Calculated properties

Q: What does GGA-PBEsol give for B substituting for C (site 4 of 6) in Sn2Si5C6Ge (R3m) (1 in 18) (remark: doubtful: it relaxed to a cell whose proportions differ from the given one's by over 8%)?
A: The electronic density of states near the Fermi level (within about 0.4 eV) is 0.076 states/eV per atom.

Q: What does vdW-DF2 give for Cr₂PdTe₄ (I4₁/amd)?
A: The electronic density of states near the Fermi level (within about 0.4 eV) is 0.524 states/eV per atom, the spin polarization near the Fermi level is 23.95 % and the largest on-site spin moment is 2.733 μ_B.

Task: estimate the GGA-PBEsol result for ZnMgSc₆O₂ (Fm-3m).
Answer: electronic density of states near the Fermi level (within about 0.4 eV) 0.601 states/eV per atom, Voigt–Reuss–Hill shear modulus 74.10 GPa, VRH Young's modulus 178.2 GPa, ω_max(Γ) of the simulation cell 466.9 cm-1, mixing energy relative to Sc₃ZnO and Sc₃MgO in the Pm-3m structure 11.65 meV/atom and isotropic Poisson ratio (VRH) 0.202

Task: estimate the GGA-PBEsol result for F replacing C (F_C) (next to 2 Ta and 4 Ti) in Ti₄TaC₅ (I4/m) (1 in 15).
Answer: electronic density of states near the Fermi level (within about 0.4 eV) 0.256 states/eV per atom

Task: estimate the MGGAC result for InHf₃N (Cmcm).
Answer: electronic density of states near the Fermi level (within about 0.4 eV) 0.462 states/eV per atom

Q: What does r²SCAN give for Ru replacing Au (Ru_Au) in delta-SnAu (1 in 16)?
A: The electronic density of states near the Fermi level (within about 0.4 eV) is 0.348 states/eV per atom.

Q: What does BEEF-vdW give for a neutral Nb antisite on the Sc site (Nb_Sc) in Rh₉Nb₂Sc (P4/mmm) (48-atom cell)?
A: The electronic density of states near the Fermi level (within about 0.4 eV) is 0.770 states/eV per atom.

Q: What does BEEF-vdW give for Pd₆VSb (P4/mmm)?
A: The electronic density of states near the Fermi level (within about 0.4 eV) is 0.803 states/eV per atom, the spin polarization near the Fermi level is 46.90 % and the largest on-site spin moment is 1.580 μ_B.

Task: estimate the GGA-PBEsol result for Sr replacing Rh (Sr_Rh) in Rh₃W (P6₃/mmc) (8.33% Sr).
Answer: electronic density of states near the Fermi level (within about 0.4 eV) 0.777 states/eV per atom

Task: estimate the r2SCAN+SOC result for Zn replacing Si (Zn_Si) in Ni₂MoSi₂ (P4/mbm) (1 in 12).
Answer: electronic density of states near the Fermi level (within about 0.4 eV) 0.430 states/eV per atom

Q: What does HISS give for Co replacing Ir (Co_Ir) in NiIr₂La₂ (C2/m) (1 in 12)?
A: The electronic density of states near the Fermi level (within about 0.4 eV) is 0.409 states/eV per atom.

Task: estimate the OFR2 result for a neutral Y vacancy in Y3Rh3In2 (P63/mcm) (32-atom cell).
Answer: electronic density of states near the Fermi level (within about 0.4 eV) 0.630 states/eV per atom

Q: What does PBEsol+SOC give for Ta₂FeBa₃O₉ (P-3m1)?
A: The electronic density of states near the Fermi level (within about 0.4 eV) is 0.199 states/eV per atom, the largest on-site spin moment is 3.624 μ_B and the largest single-atom μ_orb (magnitude) is 0.115 μ_B.

Task: estimate the GGA-PBEsol result for a neutral Zn interstitial (Znᵢ) in ZnCu₂CaBa₂O₆ (P4/mmm) (48-atom cell).
Answer: electronic density of states near the Fermi level (within about 0.4 eV) 0.125 states/eV per atom

Task: estimate the HSEsol result for a neutral vacancy on the La sublattice (V_La) in RuLa₂N₃ (Immm) (30-atom cell).
Answer: electronic density of states near the Fermi level (within about 0.4 eV) 0.397 states/eV per atom

Task: estimate the SCAN result for a neutral In antisite on the As site (In_As) in Ga₂InN₂As (P3m1) (24-atom cell).
Answer: electronic density of states near the Fermi level (within about 0.4 eV) 0.078 states/eV per atom

Task: estimate the LDA+SOC result for Ir substituting for V in D022 VPt3 (I4/mmm) (20% Ir).
Answer: electronic density of states near the Fermi level (within about 0.4 eV) 0.996 states/eV per atom, total magnetization of the cell 0.080 μ_B and largest on-site spin moment 0.023 μ_B

Task: estimate the TASK result for Si₆C (I-4m2).
Answer: electronic density of states near the Fermi level (within about 0.4 eV) 0.019 states/eV per atom

Task: estimate the r²SCAN result for Cu₄Y₃Ge₄ (Immm).
Answer: electronic density of states near the Fermi level (within about 0.4 eV) 0.217 states/eV per atom

Task: estimate the optB86b-vdW result for AgPd₃La₂P₄ (P-4m2).
Answer: electronic density of states near the Fermi level (within about 0.4 eV) 0.341 states/eV per atom

Task: estimate the HISS result for PtNi₃La₂Ge₄ (P-4m2).
Answer: electronic density of states near the Fermi level (within about 0.4 eV) 0.408 states/eV per atom

Q: What does LDA give for CuRu₂Sc₃ (P4/mmm)?
A: The electronic density of states near the Fermi level (within about 0.4 eV) is 0.558 states/eV per atom.

Q: What does r²SCAN give for a neutral vacancy on the Pd sublattice (V_Pd) (site 1 of 2) in Pd₃Fe (I4/mmm) (32-atom cell)?
A: The electronic density of states near the Fermi level (within about 0.4 eV) is 0.655 states/eV per atom, the spin polarization near the Fermi level is -40.08 %, the total magnetization of the cell is 33.43 μ_B and the largest on-site spin moment is 3.484 μ_B.

Task: estimate the HSE result for O replacing N (O_N) in BiSnSc₄N₂ (P-6m2) (1 in 8).
Answer: electronic density of states near the Fermi level (within about 0.4 eV) 0.381 states/eV per atom

Q: What does N12 give for Pd14AuBi (P4/mmm)?
A: The electronic density of states near the Fermi level (within about 0.4 eV) is 1.399 states/eV per atom.

Q: What does LDA give for Fe₂B (I4/mcm)?
A: The electronic density of states near the Fermi level (within about 0.4 eV) is 0.958 states/eV per atom, the spin polarization near the Fermi level is 4.50 % and the largest on-site spin moment is 1.397 μ_B.
In the lab, it shows an ordered moment of 1.9 μB (tetragonal CuAl2-type, for Fe).

Q: What does GGA-PBEsol give for a neutral vacancy on the Hf sublattice (V_Hf) in BiPt₉Hf₂ (P4/mmm) (24-atom cell)?
A: The electronic density of states near the Fermi level (within about 0.4 eV) is 0.539 states/eV per atom.

Task: estimate the vdW-DF3-opt2 result for Sc6IrTe2 (P31m).
Answer: electronic density of states near the Fermi level (within about 0.4 eV) 1.063 states/eV per atom

Q: What does GGA-PBEsol give for a Ba atom occupying a Th lattice site in tetragonal ThRh$_{4}$B$_{4}$ (P4$_{2}$/nmc) (1 in every 4 substituted)?
A: The electronic density of states near the Fermi level (within about 0.4 eV) is 0.442 states/eV per atom.

Task: estimate the SOGGA result for In₂SnGeP₄ (Fmm2).
Answer: electronic density of states near the Fermi level (within about 0.4 eV) 0.174 states/eV per atom

Task: estimate the r²SCAN result for WCo₆Mn₆Ge₅ (Cm) (close pair).
Answer: electronic density of states near the Fermi level (within about 0.4 eV) 0.687 states/eV per atom, spin polarization near the Fermi level -22.33 %, total magnetization of the cell 41.94 μ_B and largest on-site spin moment 3.282 μ_B

Q: What does HISS give for Zr5TiC6 (P-1)?
A: The electronic density of states near the Fermi level (within about 0.4 eV) is 0.091 states/eV per atom.